DFT results

Compound & Symmetry & System & Functional & Remark & Average volume per atom [Å^3/atom] & expt. \\
\hline
Ti3V3CN5 & P3m1 & - & r²SCAN & - & 9.2 & - \\
Fe2Co2Al3Si & P4mm & - & PBEsol & - & 11.0 & - \\
ZrPd2NiGe2 & P-4m2 & - & SevenNet-l3i5 (machine-learned potential) & - & 16.1 & - \\
K2PtBr6 & P4/mnc & - & PBEsol & - & 29.6 & K2PtBr6 (Fm-3m): volume = 30.80 Å³/atom (diffraction) \\
FeS2I & C2/m & - & PBEsol & - & 19.4 & - \\
Mo6MnFeAl4C4 & Cm & uniaxial [010] strain of +0.8% & r²SCAN & doubtful & 12.7 & - \\
HfZrCo2Pd2Zn2 & P-4m2 & - & SevenNet-l3i5 (machine-learned potential) & - & 15.3 & - \\
MgCdHgS3 & C222_1 & - & r²SCAN & - & 24.6 & - \\
Ti3Cr3C4 & P3m1 & - & HSE06 & doubtful & 11.6 & - \\
TiW2CrN2 & P4mm & - & OFR2 & - & 11.0 & - \\
NbTi2S2Se4 & P3m1 & - & rev-vdW-DF2 & - & 21.4 & - \\
Bi2Sb2STe5 & R3m & - & PET-OMat-S+D3(BJ) (machine-learned potential) & - & 31.4 & - \\
UCu2P2O10 & C2/m & - & PBEsol+U & - & 13.1 & - \\
14H-SiC & - & - & PBEsol & - & 10.3 & volume = 10.35 Å³/atom (diffraction) \\
CoNiV4Se8 & P-1 & at 10 GPa & r²SCAN & - & 15.6 & - \\
Zr2Sn2S5Se3 & P3m1 & under an applied pressure of 4 GPa & rev-vdW-DF2 & - & 21.7 & - \\